Crystal & Symmetry & System & lab value & Method & Volume [Å³/atom] \\
\hline
IrPb & No. 194 & - & volume 19.21 Å³/atom (diffraction) & SCAN+rVV10 & 20 \\
Cd$_{6}$HfO$_{8}$ & No. 225 & - & - & MACE-MPA-0 (machine-learned potential) & 14 \\
ThSiSe & No. 139 & - & - & DFT-HSE06 & 23 \\
SrPd2Sn2 & C2/m & - & - & HSEsol & 23 \\
CaH$_{2}$ & No. 225 & - & CaH2 (Pnma): volume 12.25 Å³/atom (150 K, diffraction) & DFT (LDA) & 12 \\
TaNiSi & No. 216 & - & - & MACE-MPA-0 (machine-learned potential) & 15 \\
BeTe & R-3m & - & - & PET-OMat-S+D3(BJ) (machine-learned potential) & 22 \\
ScHfAu$_{2}$ & No. 225 & - & - & PET-OMat-S (machine-learned potential) & 20 \\
ZrTe$_{3}$ & No. 11 & - & volume 28.95 Å³/atom (293 K, diffraction) & optPBE-vdW & 31 \\
CaMg$_{3}$As$_{2}$N$_{6}$ & No. 1 & - & - & DFT-r2SCAN & 13 \\
Cd4Se2STe & Pm & - & - & revTPSS & 30 \\
4H-Ge & - & -2.4% uniaxial strain along [11-20] & unstrained Ge (Fd-3m): volume 22.64 Å³/atom (298 K, diffraction) & DFT-r2SCAN & 22 \\
Na2CuAsS4 & I-42m & - & - & DFT-HSE06 & 23 \\
rhombohedral BaTiO$_{3}$ & - & +0.75% uniaxial strain along [11-20] & unstrained BaTiO3 (R3m): volume 12.84 Å³/atom (diffraction) & BEEF-vdW & 14 \\
Ba2HfS4 & I4/mmm & - & - & PET-OMat-S (machine-learned potential) & 28 \\
Zr$_{3}$CuAl$_{3}$Sn$_{2}$ & No. 189 & - & - & DFT-r2SCAN & 19 \\
LaAlPAs & No. 8 & - & - & DFT (LDA) & 25 \\
HfMoGe & No. 62 & +0.5% uniaxial strain along [010] & - & DFT-HSE06 & 17 \\
Ba$_{2}$CdH$_{6}$ & No. 225 & - & - & PET-OMAD-S+D3(BJ) (machine-learned potential) & 14 \\
Zn$_{2}$Sn$_{2}$P$_{3}$Sb & No. 5 & - & - & r2SCAN0+SOC & 24 \\
WPt$_{5}$ & No. 10 & - & - & MACE-MPA-0 (machine-learned potential) & 16 \\
Be$_{2}$Cd$_{3}$STe$_{4}$ & No. 44 & - & - & DFT-HSE06 & 27 \\
Co & No. 166 & - & Co (Fm-3m): volume 11.13 Å³/atom (diffraction) & DFT-r2SCAN & 11 \\
L12 ScRh$_{3}$ & - & - & volume 14.81 Å³/atom (diffraction) & DFT-r2SCAN & 15 \\